Simulation summary

At the vdW-DF-C09 level, Ga2TeSe in P6_3mc shows a volume per atom of 27.7 Å³/atom. According to DFT-PBE, CdMnTi2O6 in R-3 (ordered R-3 structure with 0% unlike-atom pairs) (remark: not the ground state) has a volume per atom of 11.6 Å³/atom. According to PBE+D3(BJ), SbSBr in Pnma ((001) in-plane biaxial strain of +0.75%) has a volume per atom of 26.2 Å³/atom. As measured, unstrained SbSBr (Pnma) has a volume of 26.18 Å³/atom (diffraction). According to DFT-PBEsol, PdNiGe2 in Pmc2_1 ((001) in-plane biaxial strain of -1.5%) has a volume per atom of 14.3 Å³/atom. According to DFT-PBEsol, TiCrN2 in P4/mmm has a volume per atom of 8.9 Å³/atom. According to MACE-MPA-0 (machine-learned potential), AlN in P6_3/mmc has a volume per atom of 8.4 Å³/atom. Experiment gives AlN (P63mc) a volume of 10.43 Å³/atom (diffraction). At the DFT-PBE level, HfO2 in P4_2/nmc (-1% [001] uniaxial strain) shows a volume per atom of 11.1 Å³/atom. Measurements on unstrained HfO2 (P21/c) find a volume of 11.53 Å³/atom (diffraction). At the DFT-PBE level, rock-salt CsF in Fm-3m shows a volume per atom of 27.9 Å³/atom. As measured, it has a volume of 27.11 Å³/atom (diffraction).